Q: What does PBE+D3(BJ) give for W$_{2}$S$_{3}$Te (Imm2, #44) (+2.4% biaxial strain in the (010) plane, other dimensions held)?
A: The average nearest-neighbour interatomic distance is 2.474 Å, the d$_{min}$(W–first shell) is 2.406 Å and the distance from W to its farthest first-shell neighbor is 2.728 Å.

Task: estimate the PBE result for GaAlO3 (R-3) (-0.75% biaxial strain in the (0001) plane).
Answer: atomic volume 9.3 Å³/atom

Q: What does PBEsol give for SnGe$_{5}$N$_{8}$ (Pm, #6) (+2.4% biaxial strain in the (001) plane, other dimensions held)?
A: The calculated band gap is 1.16 eV.

Task: estimate the PET-OMat-S (machine-learned potential) result for GeHf$_{2}$N$_{4}$ (Pm, #6).
Answer: bulk modulus K 121 GPa

Task: estimate the LDA result for Y2InN3 (P-3m1) (+1% uniaxial strain along [0001]).
Answer: cell parameter a 3.372 Å, unit-cell parameter c 16.44 Å, crystallographic density D$_{x}$ 6.863 g cm⁻³, average nearest-neighbour interatomic distance 2.376 Å, d$_{min}$(Y–first shell) 2.361 Å and distance from Y to its farthest first-shell neighbor 2.409 Å

Q: What does PBE+U give for Mn$_{6}$SbFeO$_{12}$ (Cm, #8)?
A: The net magnetic moment μ is 1.45 Bohr magnetons per atom.

Task: estimate the PET-MAD-S 1.6+D3(BJ) (machine-learned potential) result for InYN$_{2}$ (R3m, #160).
Answer: softest optical mode frequency at q = 0 (negative if unstable) 82.29 1/cm

Task: estimate the r2SCAN result for rocksalt GeSe (Fm-3m, #225).
Answer: cell parameter a 5.616 Å, crystallographic density D$_{x}$ 5.686 g cm⁻³ and average nearest-neighbour interatomic distance 2.808 Å
Measurements on it find a = 5.73 Å (high-temperature cubic B1). Measurements on GeSe (orthorhombic, Pnma) find a density of 5.6 g/cm³ (298 K).

Q: What does LDA give for CoAgSnSb (Pmn2$_{1}$, #31)?
A: The net magnetic moment μ is 0.03 Bohr magnetons per atom.

Task: estimate the PBEsol result for Pd$_{2}$PtNi$_{5}$ (Cmmm, #65) (on the lattice of Fe2PtNi5).
Answer: calculated band gap 0.00 eV

Q: What does r2SCAN give for SiGe$_{5}$P$_{8}$ (Pm, #6) (remark: doubtful: it includes the strain energy of another functional's geometry)?
A: The formation enthalpy is 0.22 eV/atom.

Task: estimate the PBEsol result for BaPbF$_{6}$ (R-3m, #166).
Answer: elastic stiffness constant C$_{33}$ 112.7 GPa, elastic stiffness constant C$_{44}$ 15.52 GPa, VRH Poisson's ratio 0.330, longitudinal wave speed c$_{L}$ in a polycrystal 3.608 km/s, transverse acoustic velocity v$_{T}$ in polycrystalline form 1.817 km/s and θ$_{D}$ from elastic constants 241.6 K

Task: estimate the PBE+D3 result for CdTe (P6$_{4}$22, #181).
Answer: atomic volume 30.6 Å³/atom
Experiment gives CdTe (F-43m) a volume of 34.01 Å³/atom (diffraction).

Task: estimate the PET-OMat-S (machine-learned potential) result for Ti$_{2}$MnFe (P4/mmm, #123).
Answer: elastic stiffness constant C$_{44}$ 57.21 GPa, VRH Poisson's ratio 0.313, longitudinal wave speed c$_{L}$ in a polycrystal 6.444 km/s, transverse acoustic velocity v$_{T}$ in polycrystalline form 3.363 km/s and θ$_{D}$ from elastic constants 475.5 K

Task: estimate the TPSS result for LiSrN (P4$_{2}$/mmc, #131) (remark: doubtful: it includes the strain energy of another functional's geometry).
Answer: formation enthalpy -0.54 eV/atom

Q: What does HSE06@PBE give for monoclinic RbSO2F (P2_1/m, monoclinic) (biaxially strained by +2% in the (001) plane, cell otherwise fixed)?
A: The calculated band gap is 5.77 eV.

Q: What does PBE give for La$_{3}$AgGeS$_{7}$ (P6$_{3}$, #173)?
A: The directional harmonic mean hole mass ⟨1/m$_{h}$*⟩⁻¹ is 1.108 m_0.

Q: What does PBE give for a 2D slab of WMoS$_{4}$ (on the lattice of WMoSe4) (remark: without LO-TO splitting)?
A: The highest Γ-point phonon frequency is 423 1/cm.

Q: What does PET-OMAD-S (machine-learned potential) give for Ag$_{2}$CuSn (Pmm2, #25)?
A: The softest optical mode frequency at q = 0 (negative if unstable) is 67.60 1/cm.

Task: estimate the r2SCAN result for Ir$_{2}$Pt$_{2}$GeSi$_{3}$ (Pm, #6) (+1% biaxial strain in the (001) plane).
Answer: cell parameter a 5.550 Å, unit cell dimension b 3.610 Å, unit-cell parameter c 6.061 Å, crystallographic density D$_{x}$ 12.74 g cm⁻³, average nearest-neighbour interatomic distance 2.414 Å and d$_{min}$(Ir–first shell) 2.392 Å

Q: What does LDA give for HfTaNb$_{2}$N$_{4}$ (P2/m, #10)?
A: The electronic DOS in a window of about ±0.2 eV centered on the Fermi energy is 0.375 states/eV per atom.

Q: What does MACE-MPA-0 (machine-learned potential) give for Co$_{3}$Ni$_{3}$P$_{2}$As$_{4}$ (Cm, #8) (-0.8% biaxial strain in the (010) plane)?
A: The energy relative to the unstrained structure is 0.834 meV per atom and the half-trace of the in-plane stress tensor (compression negative) is -1.294 GPa.

Q: What does SevenNet-l3i5 (machine-learned potential) give for RhCu (P-6m2, #187)?
A: The elastic stiffness constant C$_{44}$ is 46.48 GPa.

Task: estimate the PBE result for oldhamite (CaS) (remark: without LO-TO splitting).
Answer: highest Γ-point phonon frequency 216 1/cm
In experiments on CaS (Fm-3m), the highest zone-centre phonon is 229 cm⁻¹ (single crystal, infrared reflection).

Q: What does r2SCAN+rVV10 give for BiRuO$_{3}$ (R3m, #160)?
A: The electronic DOS in a window of about ±0.2 eV centered on the Fermi energy is 0.328 states/eV per atom, the spin polarisation of the electronic states near the Fermi level is -98.00 % and the maximum local spin moment is 0.794 μ_B.

Task: estimate the SCAN result for Ga3B3N5Sb (P3m1).
Answer: electronic DOS in a window of about ±0.4 eV centered on the Fermi energy 0.070 states/eV per atom

Q: What does r2SCAN give for MgZrO$_{3}$ (Cm, #8) (-1.2% biaxial strain in the (001) plane) (remark: doubtful)?
A: The electron effective mass is 1.49 m_0.

Q: What does r2SCAN give for MgCd$_{2}$CoO$_{4}$ (Cm, #8)?
A: The electronic DOS in a window of about ±0.4 eV centered on the Fermi energy is 0.269 states/eV per atom and the maximum local spin moment is 2.394 μ_B.

Task: estimate the PBEsol result for Ru$_{2}$Si (Pnma, #62) (+2% biaxial strain in the (100) plane).
Answer: atomic volume 13.2 Å³/atom

Task: estimate the MACE-MPA-0 (machine-learned potential) result for YbSi (Cmcm, #63) (-0.8% uniaxial strain along [100]) (remark: without LO-TO splitting).
Answer: highest Γ-point phonon frequency 359 1/cm

Task: estimate the PBE result for Ti$_{4}$Co$_{5}$Ni (P4/mmm, #123).
Answer: spin polarisation of the electronic states near the Fermi level -9.59 %

Task: estimate the PBEsol result for SnGeSi$_{2}$O$_{8}$ (Pm, #6) (-1.5% biaxial strain in the (001) plane).
Answer: directional harmonic mean hole mass ⟨1/m$_{h}$*⟩⁻¹ 1.544 m_0, energy relative to the unstrained structure 4.990 meV per atom and half-trace of the in-plane stress tensor (compression negative) -5.775 GPa